Calculated properties

stannite CdCu<sub>2</sub>GeTe<sub>4</sub>; PBE0; calculated smallest direct gap 1.268 eV
rhombohedral AlB<sub>2</sub>GaN<sub>4</sub> (R3m, no. 160), (0001) plane strained biaxially by -1%; r2SCAN meta-GGA; calculated smallest direct gap 4.005 eV
Ba4Se2BrCl3 (Cm), on the lattice of Sr4Se2BrCl3; HISS; calculated smallest direct gap 4.188 eV
SnHfSi2O8 (Cmmm); HSE06 hybrid DFT; calculated smallest direct gap 4.727 eV
Be2Zn2Se3Te (R3m); WC; calculated smallest direct gap 0.840 eV
HfTiPtS6 (P3m1); HSE06 hybrid DFT; calculated smallest direct gap 1.183 eV
hexagonal BrCl<sub>2</sub>Rb (P6<sub>3</sub>/mmc, no. 194); HSE06 hybrid DFT; calculated smallest direct gap 3.800 eV
BaAl2O4 (P6322), -0.75% uniaxial strain along [1-100]; BLYP; calculated smallest direct gap 4.405 eV [expt.: unstrained BaAl2O4 (P63): band gap = 5.8 eV (approximate)]
Cd3Hg2Se5 (I-4m2); HSE12; calculated smallest direct gap 0.991 eV
tetragonal FrInO<sub>2</sub> (I-42d, no. 122); r2SCAN0; calculated smallest direct gap 4.239 eV
orthorhombic CdLuNO (Pmma, no. 51), cell parameters taken from MgLuNO; DD-RSH-CAM; calculated smallest direct gap 2.631 eV
tetragonal AsGa (P4<sub>2</sub>/mnm, no. 136), (001) plane strained biaxially by +2.4%; DFT-LDA; calculated smallest direct gap 0.171 eV [expt.: unstrained AsGa (F-43m): band gap = 1.4 eV (300 K)]
SrCa2NP (P4/mmm); HSE06 hybrid DFT; calculated smallest direct gap 1.163 eV
orthorhombic B<sub>2</sub>NP (Pmc2<sub>1</sub>, no. 26), (100) plane strained biaxially by -1.2%; DD-r2SCANH; calculated smallest direct gap 1.725 eV
trigonal S<sub>2</sub>SeZn<sub>3</sub> (P3m1, no. 156), +3% biaxial strain in (0001), no Poisson relaxation; PBE0@PBE; calculated smallest direct gap 3.221 eV
CdGa2S3Se (P1); DFT (PBEsol); calculated smallest direct gap 1.894 eV
delafossite CuLaO<sub>2</sub>; rSCAN; calculated smallest direct gap 2.727 eV
hexagonal MoO<sub>3</sub> (P6<sub>3</sub>, no. 173), (10-10) plane strained biaxially by -1.2%; DFT (PBEsol); calculated smallest direct gap 2.401 eV [expt.: MoO3 (orthorhombic alpha-MoO3, Pnma): smallest direct gap = 3.2 eV (nanostructure, diffuse reflectance spectroscopy)]
BiGaF6 (R-3); HSE06 hybrid DFT; calculated smallest direct gap 6.660 eV
Sn2PtSe6 (P-3m1); HISS; calculated smallest direct gap 1.872 eV
tetragonal AlCuSe<sub>2</sub> (P-4m2, no. 115), cell parameters taken from CuAlS<sub>2</sub>; HSE06 hybrid DFT; calculated smallest direct gap 2.652 eV [expt.: unstrained AlCuSe2 (chalcopyrite, I-42d): band gap = 2.65 eV (110 K, direct)]
BaZnOS (Cmcm); HSE06 hybrid DFT; calculated smallest direct gap 3.710 eV
rhombohedral MgS (R3m, no. 160); revTPSS; calculated smallest direct gap 3.623 eV
tetragonal KN<sub>3</sub>, uniaxially strained by -3% along [100]; r2SCAN+D3(BJ); calculated smallest direct gap 4.653 eV